Simulation summary

Within r²SCAN, Ag3HfF7 [Cm, monoclinic] (+1.2% uniaxial strain along [100]) is found to have a m_e* of 0.65 m0.
NpCo2Ge2 [I4/mmm, tetragonal] was studied in GGA-PBEsol, where its unit-cell edge length a equals 3.892 Å.
Within GGA-PBEsol, CuHg2GaTe4 [I-4, tetragonal] is found to have a calculated E_gap of 0.00 eV.
Mn4FeAl2O [P-3m1, trigonal] was studied in GGA-PBEsol, where its D(E) averaged from about 0.2 eV below to about 0.2 eV above E_F equals 0.988 states/eV per atom, its electron spin polarization in an energy window around E_F equals 13.82 % and its maximum spin magnetic moment on a single atom equals 2.339 μ_B.
Y3CuO [P4/mbm, tetragonal] was studied in r²SCAN, where its formation enthalpy equals -1.30 eV atom⁻¹.
Within MACE-MPA-0 (machine-learned potential), ScPb2NbO6 [Amm2, orthorhombic] is found to have a VRH shear modulus G of 44.27 GPa, a polycrystalline Young's modulus (Hill) of 114.6 GPa, a Poisson's ratio (Hill) of 0.294, a speed of sound (longitudinal, polycrystalline) of 4.527 km/s, an aggregate shear-wave velocity V_S of 2.445 km/s and a Debye temperature derived from elastic moduli of 332.9 K.
Within LMBJ, ZnSiP2 (zinc silicon phosphide) [Aem2, orthorhombic] is found to have a calculated E_gap of 0.72 eV. As measured, ZnSiP2 (chalcopyrite, I-42d) has a band gap of 2.1 eV (earlier experiments on single crystals).
NiNb2O6 (nickel niobate) [P-421m, tetragonal] was studied in r²SCAN, where its net magnetization equals 0.22 μB/atom.
BaPbAl4S8 [P422, tetragonal] (-3% biaxial strain in the (100) plane) was studied in r²SCAN, where its mean atomic volume equals 23.6 Å³ per atom.
Within HSE06, TaCu4Al3 [P4/mmm, tetragonal] is found to have a formation enthalpy of -0.15 eV atom⁻¹.
Within GGA-PBEsol, FeCo7 [P4/mmm] is found to have a formation enthalpy of 0.02 eV atom⁻¹.
Within PET-OMAD-S (machine-learned potential), L12 ScIr3 [Pm-3m, cubic] (at 2 GPa) is found to have a bulk elastic modulus of 255 GPa.